Crystal & Space group & System & observed & Theory & Remark & Magnetic moment [μB per atom] \\
\hline
Ni$_8$CN & Fm-3m & - & - & GGA-PBE & - & 0.3 \\
Co3Cu4 & R-3m & +3% biaxial strain in the (0001) plane, other dimensions held & - & GGA-PBEsol & - & 0.7 \\
Mn2AuZn & P4/mmm & -2.25% uniaxial strain along [001] & - & RPBE & - & 0.0 \\
Ni-Cu compound Ni$_2$Cu$_3$ & R-3m & uniaxial strain ε = +1% along [0001] & - & GGA-PBEsol & doubtful & 0.1 \\
rutile molybdenum dioxide & P4$_2$/mnm & uniaxial strain ε = -1% along [110] & - & GGA-PBE & - & 0.7 \\
WFe2 & P63/mmc & - & - & r²SCAN & - & 1.6 \\
LiNbO3-type TiFeO$_3$ & - & +2.25% biaxial (0001) strain at constant perpendicular cell length & - & GGA-PBEsol & - & 0.8 \\
Ca$_2$CrSbO$_6$ & P2$_1$/m & - & Ca2CrSbO6 (P21/c): saturation moment per atom = 0.236 μB (powder, 5 K, magnetometry) & PBE+U & - & 0.0 \\
LiMnSeTe & Cm & -1.5% uniaxial strain along [100] & - & GGA-PBE & - & 0.0 \\
YVO$_3$ (yttrium vanadium oxide) & Pm-3m & - & - & GGA-PBE & not the ground state & 0.2 \\
VReSe$_4$ (vanadium rhenium selenide) & P-6m2 & at the lattice parameters of MoReSe$_4$ & - & PBE+D3(BJ) & - & 0.2 \\
W$_3$VS$_8$ (tungsten vanadium sulfide) & P-6m2 & - & - & r²SCAN & - & 0.1 \\
Cs$_3$MoF$_6$ (cesium molybdenum fluoride) & Fm-3m & pressurized to 15 GPa & - & vdW-DF-cx & - & 0.3 \\
MnFeCoPd & Amm2 & -1.5% biaxial strain in the (001) plane & - & GGA-PBE & - & 2.2 \\
NaVSiO4 & Cmcm & - & - & PBE+U & - & 0.0 \\
Li2CoCl4 & Cmmm & - & saturation moment per atom = 0.34 μB (powder, in a saturating field, 2.5 K, SQUID magnetisation at 70 kOe) & r²SCAN & - & 0.4 \\
Sc$_2$BiFeO$_6$ (scandium bismuth iron oxide) & Cm & (001) biaxial strain, ε = -2% & - & GGA-PBEsol & - & 0.5 \\
TiCr3O6 & R3 & - & - & GGA-PBE & - & 0.2 \\
Rh₄CuCoO₈ & F4̄3m & -1.5% [001] uniaxial strain & - & GGA-PBEsol & - & 0.2 \\
Ta-Nb-Co compound Ta$_3$NbCo$_8$ & R3m & AFM stacking of FM (11-20) layers & - & GGA-PBE & - & 0.0 \\
EuAu$_3$Ge (europium gold germanide) & P4/nmm & - & - & PBE+U & - & 0.0 \\
Ni$_2$H (nickel hydride) & R-3m & uniaxial strain ε = +0.5% along [0001] & - & GGA-PBE & - & 0.1 \\
orthorhombic perovskite NaCoF$_3$ & - & - & - & r²SCAN & - & 0.0 \\
MgP$_2$TiSe$_6$ & C2 & - & - & PBE+D3(BJ) & not the ground state & 0.1 \\